{"compound": "GaPt", "space_group": "Pm-3m", "method": "DFT-r2SCAN", "volume per atom [Å³ per atom]": 14.8}
{"compound": "double perovskite AlLiK2H6", "system": "P = 1.5 GPa", "method": "DFT-PBEsol", "volume per atom [Å³ per atom]": 10.9}
{"compound": "Tl2Ga2Se3Te", "space_group": "R3m", "system": "+1.6% biaxial strain in the (0001) plane", "method": "rVV10", "volume per atom [Å³ per atom]": 30.9}
{"compound": "hcp titanium", "method": "SCAN+rVV10", "volume per atom [Å³ per atom]": 17.1, "experiment": "volume 17.66 Å³/atom (diffraction)"}